DFT results

## sodium niobate (Pnma)
HSE06@PBE results
calculated electronic band gap: 4.11 eV
experimental value: NaNbO3 (Pbcm): band gap = 3.48 eV

## HfZrBi2ICl, sheet
DFT-PBEsol results
calculated electronic band gap: 0.00 eV

## AgMnSi (F-43m)
DFT-PBEsol results
DOS near EF (about ±0.2 eV): 0.237 states/eV per atom
Fermi velocity averaged over the Fermi surface: 8.811 10⁵ m/s
spin polarization P close to the Fermi level: 66.28 %
largest local magnetic moment (spin contribution): 3.776 μB

## YAlS3 (R32)
MACE-MPA-0+D3(BJ) (machine-learned potential) results
c44: 37.66 GPa
VRH Poisson's ratio: 0.332
aggregate compressional wave velocity VP: 6.268 km/s
transverse wave speed cT in a polycrystalline solid: 3.141 km/s
Debye temperature derived from elastic moduli: 382.8 K

## MgZnO2 (P3m1)
DFT (LDA) results
remark: doubtful
hole effective mass (harmonic mean over directions): 0.752 m0

## TiNb (I41/amd)
DFT-PBE results
DOS near EF (about ±0.2 eV): 1.661 states/eV per atom

## brownmillerite Sr2In2O5 (Ima2), +0.8% uniaxial strain along [100]
MACE-MPA-0 (machine-learned potential) results
atomic volume: 16.2 Å³/atom
experimental value: unstrained Sr2In2O5 (Ima2): volume = 15.46 Å³/atom (diffraction)

## PtVCSn (P3m1), under an applied pressure of 12 GPa
DFT-PBE results
unit-cell parameter a: 3.194 angstrom
c lattice constant: 14.21 angstrom
ρ: 9.963 g/cc
average nearest-neighbor distance ⟨dNN⟩: 2.144 angstrom
average distance from the V site to its first coordination shell: 1.922 angstrom